First-principles data

Cs2NiTe2 (P-1); r2SCAN; maximum on-site magnetic moment 1.18 μB; magnetisation μ_0M 0.00 T; E(lowest non-FM order) − E(FM) -28 meV per magnetic atom
CrSiSe3 (R-3); r²SCAN+rVV10; maximum on-site magnetic moment 2.92 μB; magnetisation μ_0M 0.00 T; E(lowest non-FM order) − E(FM) -4 meV per magnetic atom
NiCrO3 (R3c, no. 161); r²SCAN+U+rVV10; maximum on-site magnetic moment 2.22 μB; magnetisation μ_0M 1.00 T; absolute spin polarisation at the Fermi level 100 %; E(lowest non-FM order) − E(FM) 43 meV per magnetic atom
Mn3Nb6O11 (P-3m1); PBE; maximum on-site magnetic moment 4.01 μB; magnetisation μ_0M 0.24 T; E(lowest non-FM order) − E(FM) -74 meV per magnetic atom
BaCo(CO3)2 (R-3m); r2SCAN; maximum on-site magnetic moment 2.58 μB; magnetisation μ_0M 0.00 T
FeThI4Br2 (C2/m, no. 12); r²SCAN+U; maximum on-site magnetic moment 3.60 μB; magnetisation μ_0M 0.00 T; E(lowest non-FM order) − E(FM) -1 meV per magnetic atom
Co3MnS4 (Pm, no. 6); r2SCAN; maximum on-site magnetic moment 4.03 μB; magnetisation μ_0M 0.15 T
LiCrMo2O8 (P2, no. 3); r²SCAN+U; maximum on-site magnetic moment 2.39 μB; magnetisation μ_0M 0.00 T; E(lowest non-FM order) − E(FM) -4 meV per magnetic atom [experiment: LiCrMo2O8 (P-1): ordered moment = 2.3 μB (for Cr, low-temperature neutron diffraction)]
Ca4UTaO9 (P3c1, no. 158); r2SCAN (remark: the magnetic order is undecided); maximum on-site magnetic moment 0.87 μB; magnetisation μ_0M 0.05 T
La2FeGaO6 (Amm2, no. 38); r2SCAN; maximum on-site magnetic moment 3.59 μB; magnetisation μ_0M 0.00 T; E(lowest non-FM order) − E(FM) -182 meV per magnetic atom
FeScO3 (R3m); r²SCAN+U+rVV10; maximum on-site magnetic moment 3.80 μB; magnetisation μ_0M 0.00 T; E(lowest non-FM order) − E(FM) -214 meV per magnetic atom [experiment: FeScO3 (R3c): ordered moment = 3.71 μB (for Fe, roughly, at 5 K)]
NaV4O10 (P21/c); r²SCAN+U (remark: the magnetic order is undecided); maximum on-site magnetic moment 0.72 μB; magnetisation μ_0M 0.07 T
K2FeGeTe4 (I-42m, no. 121); r2SCAN; maximum on-site magnetic moment 3.44 μB; magnetisation μ_0M 0.18 T
Zr3Rh (I-42m, no. 121); r2SCAN; maximum on-site magnetic moment 0.13 μB; magnetisation μ_0M 0.04 T; absolute spin polarisation at the Fermi level 6 %; E(lowest non-FM order) − E(FM) 3 meV per magnetic atom
Y3Co2Se2 (R-3m); LDA (remark: the magnetic order is undecided); maximum on-site magnetic moment 0.29 μB; magnetisation μ_0M 0.04 T; absolute spin polarisation at the Fermi level 65 %; E(lowest non-FM order) − E(FM) 0.0 meV per magnetic atom
UGa2 (P6/mmm, no. 191); r2SCAN; maximum on-site magnetic moment 2.56 μB; magnetisation μ_0M 0.00 T; absolute spin polarisation at the Fermi level 0.0 %; E(lowest non-FM order) − E(FM) -93 meV per magnetic atom [experiment: ordered moment = 3 μB (for U, neutron diffraction), saturation moment per atom = 1.023 μB (4.2 K, saturation magnetization along the easy a axis)]
Ac4Ni3O9 (I4mm, no. 107); r2SCAN; maximum on-site magnetic moment 1.49 μB; magnetisation μ_0M 0.00 T; E(lowest non-FM order) − E(FM) -98 meV per magnetic atom
NaCuF3 perovskite; r2SCAN; maximum on-site magnetic moment 0.76 μB
Lu3FeO6 (Cm, no. 8); r2SCAN; maximum on-site magnetic moment 3.63 μB; magnetisation μ_0M 0.00 T; E(lowest non-FM order) − E(FM) -117.4 meV per magnetic atom
Rb3Mn2As2F (I4/mmm); PBE; maximum on-site magnetic moment 3.58 μB; magnetisation μ_0M 0.00 T; absolute spin polarisation at the Fermi level 0.0 %; E(lowest non-FM order) − E(FM) -442 meV per magnetic atom
Mo2O5 (C2/c, no. 15); r²SCAN+U; maximum on-site magnetic moment 1.09 μB; magnetisation μ_0M 0.00 T; absolute spin polarisation at the Fermi level 0.0 %; E(lowest non-FM order) − E(FM) -7 meV per magnetic atom
ordered W0.5Mo0.5O2 (Cmmm, no. 65); r²SCAN+U; maximum on-site magnetic moment 1.74 μB; magnetisation μ_0M 0.66 T; E(lowest non-FM order) − E(FM) 7 meV per magnetic atom
CeRu2B2 (I4/mmm, no. 139); r2SCAN; maximum on-site magnetic moment 0.88 μB; magnetisation μ_0M 0.14 T; absolute spin polarisation at the Fermi level 18 %; E(lowest non-FM order) − E(FM) 39 meV per magnetic atom
V2O3 (I41/amd, no. 141); PBE; maximum on-site magnetic moment 1.27 μB; magnetisation μ_0M 0.23 T; E(lowest non-FM order) − E(FM) 39.7 meV per magnetic atom [experiment: V2O3 (phase not stated): ordered moment = 1.2 μB (for V, antiferromagnetic phase)]